Simulation summary

crystal; space group; system; expt.; functional; remark; top optical phonon [cm-1]
rock-salt BaO; Fm-3m; at 4 GPa; BaO (Fm-3m) at ambient pressure: highest zone-centre phonon = 146 cm⁻¹ (infrared TO mode); GGA-PBEsol; without LO-TO splitting; 121
Bi2RuFeO6; R3; -; -; PET-OMat-S (machine-learned potential); without LO-TO splitting; 609
lithium hafnate; C2/m; biaxially strained by +1% in the (001) plane; -; DFT-LDA; without LO-TO splitting; 658
FeMgSrH₆; F4̄3m; -; -; GGA-PBEsol; "doubtful; without LO-TO splitting"; 1758
osbornite (titanium mononitride); -; biaxially strained by +1.2% in the (001) plane; -; GGA-PBE; without LO-TO splitting; 517
AlCoRuTa; P4mm; -; -; PET-OMAD-S (machine-learned potential); without LO-TO splitting; 379
LaBiAl2O6; R32; -; -; SevenNet-0+D3(BJ) (machine-learned potential); without LO-TO splitting; 738
tetragonal lanthanum oxychloride; P4/nmm; biaxially strained by +1.5% in the (001) plane; -; GGA-PBE; without LO-TO splitting; 435
silicon dioxide; P6₂22; (101̄0) biaxial strain, ε_∥ = +3%, ε_⊥ = 0; unstrained SiO2 (P42/mnm): highest zone-centre phonon = 966.2 cm⁻¹ (Raman); Vashishta (force field); without LO-TO splitting; 527
Zr₂SnBaO₆; Pmm2; -; -; SevenNet-l3i5 (machine-learned potential); without LO-TO splitting; 654
ordered Cd₀.₅Zn₀.₅Te; P3m1; -; -; MACE-MPA-0 (machine-learned potential); without LO-TO splitting; 156
KLaTi2O6; Amm2; -0.5% biaxial strain in the (001) plane; -; GGA-PBEsol; without LO-TO splitting; 753
table salt; Fm3̄m; constrained to the NaBr lattice; NaCl (Fm-3m): highest zone-centre phonon = 164 cm⁻¹ (film, far-infrared transmission); r²SCAN+D3(BJ); without LO-TO splitting; 115
cubic SrTiO3; Pm-3m; -1% uniaxial strain along [001]; unstrained SrTiO3 (cubic perovskite, Pm-3m): highest zone-centre phonon = 544 cm⁻¹ (single crystal, 300 K, infrared ellipsometry); GGA-PBE; without LO-TO splitting; 527
PtIrW₆; P4/mmm; -; -; MACE-MPA-0 (machine-learned potential); without LO-TO splitting; 116
B₂NP; P6̄m2; -; -; rev-vdW-DF2; without LO-TO splitting; 1337
rock-salt zirconium mononitride; Fm3̄m; biaxially strained by +2.4% in the (001) plane; -; PET-OMAD-S (machine-learned potential); without LO-TO splitting; 509
GaB7N4P4; Pmm2; -; -; PET-MAD-S 1.6+D3(BJ) (machine-learned potential); without LO-TO splitting; 1305
aluminum antimonide; F4̄3m; -; highest zone-centre phonon = 319 cm⁻¹ (infrared reststrahlen reflectivity); revPBE; without LO-TO splitting; 301
GaInPAs; Pmm2; [010] axis strained uniaxially by +1.2%; -; SevenNet-l3i5+D3(BJ) (machine-learned potential); without LO-TO splitting; 334
4H-Ge; P63/mmc; -2.4% biaxial strain in the (0001) plane; unstrained Ge (diamond, Fd-3m): highest zone-centre phonon = 300.7 cm⁻¹ (single crystal, 298 K, Raman scattering); Tersoff (force field); without LO-TO splitting; 351
AlInCu₂S₄; P3̄m1; -; -; MACE-MPA-0 (machine-learned potential); without LO-TO splitting; 462
TiCdN₂; R3̄m; -; -; PET-OMat-S (machine-learned potential); without LO-TO splitting; 590
CoRhMn₂Ge₂; P6̄m2; -; -; PET-OMat-S (machine-learned potential); without LO-TO splitting; 277
γ-triphosphorus pentanitride; -; -; -; DFT-LDA; without LO-TO splitting; 1175
NiCo₇Ta₄; C2/m; -; -; PET-OMat-S (machine-learned potential); without LO-TO splitting; 368
ZrTiS2Se2; P3m1; -; -; SevenNet-0+D3(BJ) (machine-learned potential); without LO-TO splitting; 338
Heusler SnCuRh₂; -; -; -; GGA-PBE; without LO-TO splitting; 200
Mg₂AsI; R3m; biaxially strained by +1.5% in the (0001) plane; -; DFT-LDA; without LO-TO splitting; 345
ordered Sn₀.₂₅Si₀.₂₅Ge₀.₅; P4̄m2; -3% [100] uniaxial strain, lateral dimensions fixed; -; GGA-PBE; without LO-TO splitting; 366
layered hexagonal scandium mononitride; -; [0001] axis strained uniaxially by -3%; ScN (Fm-3m): highest zone-centre phonon = 340.7 cm⁻¹ (film, spectroscopic ellipsometry); GGA-PBEsol; without LO-TO splitting; 544
D022 tantalum trialuminide; I4/mmm; -; -; r²SCAN; without LO-TO splitting; 369